First-principles data

We ran DFT-PBEsol on w-BN in P63mc (+0.8% biaxial strain in the (11-20) plane) and found that its volume is 6.0 Å³ per atom. In experiments on unstrained BN (F-43m), the volume is 5.91 Å³/atom (diffraction).
We ran r²SCAN+D3(BJ) on antifluorite lithium telluride (at 1 GPa) and found that its volume is 21.7 Å³ per atom. In the lab, Li2Te (Fm-3m) at ambient pressure shows a volume of 22.93 Å³/atom (diffraction).